DFT results

Calculations on orthorhombic Zn5BeAu3Cu6 (Imm2) with r²SCAN yield a cell volume per atom of 13.2 Å³/atom.

Calculations on triclinic AlSeF7 (P-1) with rev-vdW-DF2 yield a ΔEf of -2.59 eV/atom.

With r²SCAN, we obtain for trigonal Mg6Bi2O9 (P-3) a rigidity modulus of 28 GPa and a Young's modulus of 65 GPa.

With r²SCAN, we obtain for tetragonal Ta4RuTe4 (P4/mcc) (remark: the magnetic order is undecided) a magnetization M of 0.00 μB per atom.

With HSE06 with spin-orbit coupling, we obtain for rhombohedral Be4TeSe3 (R3m) a computed bandgap of 2.00 eV.

Calculations on tetragonal CuZrSi2 (P4/nmm) with r²SCAN yield a cell volume per atom of 15.5 Å³/atom.

Calculations on rhombohedral Al31AgO48 (R3) with r²SCAN yield a bulk modulus B0 of 252 GPa.

With a learned potential, on a structure that the potential relaxed and DFT didn't, we obtain for Li3InV2O8 (P1) a volume of the MLFF-optimized structure without DFT optimization of 13.18 Å³/atom, an E_f (MLIP energy and geometry, not DFT-relaxed) of -2.326 eV/atom and a ML-potential decomposition energy (negative if stable, structure relaxed by the potential and not by DFT) of 61 meV atom⁻¹.

With r2SCAN+rVV10, we obtain for AlPS4 (P21/c) a cell volume per atom of 24.3 Å³/atom. As measured, AlPS4 (P222) has a volume of 23.99 Å³/atom (diffraction).

With r²SCAN, we obtain for the orthorhombic Hf2ScN(010) surface (C2221) a vacuum work function of 3.30 eV.

With r2SCAN+rVV10, we obtain for CsLiAl4Sb2Te4 (I-4m2) a ρ of 4.37 g/cm^3, a decomposition energy ΔEd (compound minus competing phases) of 30 meV atom⁻¹ and a crystal binding energy relative to isolated atoms of 3.40 eV/atom.

Calculations on tetragonal NH4Rb4Mn2Cl9 (I-4m2) with r2SCAN+rVV10 yield an electron effective mass m* of 12.29 m₀.